Formula  Symmetry  Case  Theory  Result  experimental value
layered hexagonal MoMgN2  -  ε_[11-20] = +0.5%, uniaxial  r2SCAN  calculated lowest direct bandgap 1.728 eV  -
Y7LuC3N  R3m  at 1.5 GPa  HSE06  average DOS within approximately ±0.4 eV of the Fermi level 0.467 states/eV per atom  -
In2ZnRh4Fe  P4/mmm, No. 123  -  HSE06  average DOS within approximately ±0.2 eV of the Fermi level 0.155 states/eV per atom; degree of spin polarisation around EF -26.38 %; largest on-site spin moment 3.726 μ_B  -
Cu2SiSe3  Cc, No. 9  ε_biax = -2.4% in the (010) plane  N12-SX  calculated electronic band gap 1.64 eV  -
Ni4Pt4Mo  I4/mmm, No. 139  -  HSE06  calculated electronic band gap 0.00 eV  -
GaZr4Si  I422, No. 97  -  LDA  average DOS within approximately ±0.2 eV of the Fermi level 0.788 states/eV per atom  -
NiAs-type SnIr  P6_3/mmc, No. 194  -  optB88-vdW  average DOS within approximately ±0.2 eV of the Fermi level 0.381 states/eV per atom; average vF 7.916 10⁵ m/s; polycrystalline shear modulus in the Voigt-Reuss-Hill approximation 48.49 GPa; VRH Young's modulus 132.0 GPa; C11 187.6 GPa; C12 143.6 GPa  -
SnCdBeO4  P-42c, No. 112  -  MACE-MPA-0 (machine-learned potential)  atomic volume 14.0 Å³ per atom  -
Ti3Te4  R-3, No. 148  -  r2SCAN  C44 5.76 GPa; VRH Poisson's ratio 0.377; vL (polycrystal) 2.825 km s⁻¹; S-wave velocity of the polycrystalline material 1.257 km s⁻¹; elastic Debye temperature θD 137.8 K  -
InCo7  Fm-3m, No. 225  under 5 GPa  r2SCAN  magnetic moment 1.45 μ_B/atom  -
ordered Mg0.5Cd0.5S  Pmc2_1, No. 26  -  r2SCAN  atomic volume 24.0 Å³ per atom  -
V2Mn2O7  C2/c, No. 15  -  PET-OMat-S (machine-learned potential)  atomic volume 14.9 Å³ per atom  V2Mn2O7 (C2/m): volume = 12.85 Å³/atom (diffraction)
corundum-type In2O3  R-3c  -4.5% uniaxial strain along [1-100]  HSE06  average lateral strain 1.656 %  -
Zr5NbC5  C2/m  -0.75% uniaxial strain along [001]  PET-OMAD-S (machine-learned potential)  strain energy 0.694 meV atom⁻¹; uniaxial stress (tension positive) -2.198 GPa  -
NbS  P-6m2, No. 187  ε_biax = -2% in the (10-10) plane  LDA  average DOS within approximately ±0.2 eV of the Fermi level 0.596 states/eV per atom; average vF 5.752 10⁵ m/s  -
Ti4C3O  R-3m, No. 166  -  HSE06  calculated electronic band gap 0.00 eV  -
Pb2AgCa  P4/nmm, No. 129  -  PET-MAD-S 1.6 (machine-learned potential)  formation energy -0.32 eV/atom  -
CuNCO  P2_1/m, No. 11  ε_biax = -1.5% in the (001) plane  LDA  average electron effective mass 1.23 m0  -
Ti2YLaO6  P4/mmm, No. 123  -  mBEEF  formation energy -3.33 eV/atom  -
cubic V3Si  -  -  PET-OMat-S (machine-learned potential)  vL (polycrystal) 6.802 km s⁻¹; S-wave velocity of the polycrystalline material 3.494 km s⁻¹; elastic Debye temperature θD 495.6 K  longitudinal speed of sound = 7.116 km/s (ultrasonic), transverse speed of sound = 3.819 km/s (ultrasonic), Debye temperature = 420 K (A15, approximate)
Ni2Co2Hf3Si5  Pmm2, No. 25  under 12 GPa  PBEsol  average DOS within approximately ±0.4 eV of the Fermi level 0.578 states/eV per atom  -
AlPt8  I4/mmm, No. 139  ε_[001] = -2%, uniaxial  PBEsol  calculated electronic band gap 0.00 eV  -
Pd5IrSi3  I-4m2, No. 119  -  HISS  average DOS within approximately ±0.2 eV of the Fermi level 0.231 states/eV per atom  -
CuPt5Co4  P4/mmm, No. 123  ε_biax = +1% in the (001) plane  LDA  magnetic moment 0.90 μ_B/atom  -